{"formula": "monoclinic Ta2PtSe2S4", "sg": "C2/m", "xc": "r²SCAN+rVV10", "atomic volume [Å³ per atom]": 21}
{"formula": "Zn0.875Ni0.125TiO3", "sg": "R-3", "case": "disordered solid solution", "xc": "r²SCAN+U", "atomic volume [Å³ per atom]": 10}
{"formula": "Cr0.75Mn0.25B4", "sg": "Pnnm", "case": "random alloy", "xc": "r²SCAN", "atomic volume [Å³ per atom]": 7}
{"formula": "triclinic LiVCl4", "sg": "P-1", "xc": "r²SCAN+U+rVV10", "atomic volume [Å³ per atom]": 21}
{"formula": "PdTeBr2", "sg": "P-1", "xc": "r²SCAN+rVV10", "atomic volume [Å³ per atom]": 27}
{"formula": "hexagonal CaAl2O4", "sg": "P63", "xc": "r²SCAN", "atomic volume [Å³ per atom]": 13, "experiment": "CaAl2O4 (P21/c): volume = 12.76 Å³/atom (diffraction)"}
{"formula": "Hf2Si0.5Ga0.5", "sg": "I4/mcm", "case": "disordered solid solution", "xc": "r²SCAN", "atomic volume [Å³ per atom]": 19}
{"formula": "Au0.492Pt0.508", "sg": "Fm-3m", "case": "random alloy", "xc": "r²SCAN", "atomic volume [Å³ per atom]": 16}
{"formula": "Y0.875Gd0.125VO4", "sg": "I41/amd", "case": "disordered solid solution", "xc": "r²SCAN", "atomic volume [Å³ per atom]": 13}
{"formula": "monoclinic AgBi2O3F", "sg": "P21/m", "xc": "r²SCAN+rVV10", "atomic volume [Å³ per atom]": 16}
{"formula": "Zr0.071Sn0.929O2", "sg": "P42/mnm", "case": "disordered solid solution", "xc": "r²SCAN", "atomic volume [Å³ per atom]": 12}
{"formula": "Ca1.125Sr1.875SiO", "sg": "Pnma", "case": "disordered solid solution", "xc": "r²SCAN+rVV10", "atomic volume [Å³ per atom]": 24}
{"formula": "Ge2TeS", "sg": "P21/m", "xc": "r²SCAN", "atomic volume [Å³ per atom]": 25}
{"formula": "La0.625Y0.375VO3", "sg": "P21/c", "case": "random alloy", "xc": "r²SCAN+U", "atomic volume [Å³ per atom]": 12}
{"formula": "Al0.254Cu0.746", "sg": "Fm-3m", "case": "disordered solid solution", "xc": "r²SCAN", "atomic volume [Å³ per atom]": 12}
{"formula": "BaCo0.5Mg0.5F4", "sg": "P1", "case": "random alloy", "xc": "r²SCAN+U", "atomic volume [Å³ per atom]": 15}
{"formula": "stannite Cu2HgGeTe4", "xc": "r²SCAN+rVV10", "atomic volume [Å³ per atom]": 28}
{"formula": "Sn0.067Zn0.933S", "sg": "F-43m", "case": "disordered solid solution", "xc": "r²SCAN", "remark": "The cell didn't keep the structure that is given, since its atoms moved up to 1.4 Å from their sites and the atoms of one kind of site moved 0.31 Å together, so its values are those of a distorted form", "atomic volume [Å³ per atom]": 20}
{"formula": "Zn0.125Be0.875SiN2", "sg": "Pna21", "case": "disordered solid solution", "xc": "r²SCAN", "atomic volume [Å³ per atom]": 9}
{"formula": "Li15Ta16O48", "sg": "R3", "xc": "r²SCAN", "atomic volume [Å³ per atom]": 11}
{"formula": "tetragonal La2MgCu2", "sg": "P4/mbm", "xc": "r²SCAN", "atomic volume [Å³ per atom]": 25, "experiment": "volume = 24.86 Å³/atom (diffraction)"}
{"formula": "orthorhombic Cr2Se2IBr", "sg": "Pmm2", "xc": "r²SCAN+rVV10", "atomic volume [Å³ per atom]": 26}
{"formula": "triclinic K2AgSbCl8", "sg": "P-1", "xc": "r²SCAN+rVV10", "atomic volume [Å³ per atom]": 27}
{"formula": "orthorhombic LiZnCl3", "sg": "Cmc21", "xc": "r²SCAN+rVV10", "atomic volume [Å³ per atom]": 21}
{"formula": "La2Sn0.7Zr1.3O7", "sg": "Fd-3m", "case": "disordered solid solution", "xc": "r²SCAN", "atomic volume [Å³ per atom]": 14}
{"formula": "Np", "sg": "Pnma", "xc": "r²SCAN", "atomic volume [Å³ per atom]": 18, "experiment": "volume = 19.22 Å³/atom (diffraction)"}
{"formula": "rhombohedral SnVO2", "sg": "R-3m", "xc": "r²SCAN", "atomic volume [Å³ per atom]": 14}
{"formula": "orthorhombic SrSi2O5", "sg": "Cmce", "xc": "r²SCAN", "atomic volume [Å³ per atom]": 10}
{"formula": "spinel ZnGa2O4", "sg": "Fd-3m", "xc": "r²SCAN", "atomic volume [Å³ per atom]": 10}
{"formula": "Sn0.133Zn0.867O", "sg": "P63mc", "case": "disordered solid solution", "xc": "r²SCAN", "remark": "The cell didn't keep the structure that is given, since its atoms moved up to 1.2 Å from their sites, so its values are those of a distorted form", "atomic volume [Å³ per atom]": 12}
{"formula": "orthorhombic Bi2GeO5", "sg": "Cmc21", "xc": "r²SCAN", "atomic volume [Å³ per atom]": 15, "experiment": "volume = 14.46 Å³/atom (diffraction)"}
{"formula": "ZrMn2", "sg": "P63/mmc", "xc": "r²SCAN", "atomic volume [Å³ per atom]": 17}